| Crystal | Space group | Case | observed | Functional | Result |
|---|---|---|---|---|---|
| zirconium orthogermanate (ZrGeO₄) | P4/nbm, tetragonal | - | - | evGW0@r2SCAN | calculated Eg^dir 5.818 eV |
| C₁₀H₁₀Cl₂CdN₆O₂ | P-1, triclinic | under 3 GPa | - | DFT-LDA | calculated Eg^dir 2.144 eV |
| Y2TaN3O | Immm | - | - | N12-SX | calculated Eg^dir 1.342 eV |
| C₁₆H₁₁ClO | P1, triclinic | (001) biaxial strain, ε = -0.5% | - | rVV10 | calculated Eg^dir 2.108 eV |
| Ag2Se | Cmcm | - | Ag2Se (β, orthorhombic, P212121): band gap = 0.15 eV (bulk) | HSE12s | calculated Eg^dir 1.407 eV |
| ordered Ta₀.₅Nb₀.₅N | Imm2, orthorhombic | - | - | HSE06@PBE | calculated Eg^dir 1.228 eV |
| CdZnGeSe4 | I-4 | -4.5% biaxial strain in the (001) plane, other dimensions held | - | r2SCAN0 | calculated Eg^dir 2.865 eV |
| coesite (silicon(IV) oxide) | - | - | SiO2 (P42/mnm): optical gap = 8.75 eV (single crystal, 290 K, optical absorption threshold) | HSE06 hybrid DFT | calculated Eg^dir 7.841 eV |
| CsIO₂ | C2/c, monoclinic | - | - | HSEsol | calculated Eg^dir 2.961 eV; median optical transition energy E_med 8.784 eV |
| Hf₂Se₆Sn | R-3, rhombohedral | - | - | HSE06+D3 | calculated Eg^dir 1.438 eV |
| MgCd6ZnS8 | P-42m | at 1 GPa | - | evGW0@r2SCAN | calculated Eg^dir 2.708 eV |
| Al₅B₂P₇ | R3m, rhombohedral | under 2 GPa | - | optPBE-vdW | calculated Eg^dir 1.266 eV |
| C₆H₆IP | P2₁/m, monoclinic | - | - | HISS | calculated Eg^dir 4.089 eV; hole effective mass (harmonic mean over directions) 2.819 m_0 |
| C₂N₂Te | Cmce, orthorhombic | - | - | PBEsol0 | calculated Eg^dir 4.972 eV; median optical transition energy E_med 9.087 eV |
| SnMg5Se4Te2 | P3m1 | - | - | HSE06 hybrid DFT | calculated Eg^dir 2.026 eV; hole effective mass (harmonic mean over directions) 1.740 m_0 |
| BaSi2 | P4332 | - | BaSi2 (Pnma): smallest direct gap = 1.39 eV (film, 500 nm, 295 K, direct absorption edge from photocurrent spectrum) | HSE06 hybrid DFT | calculated Eg^dir 0.384 eV |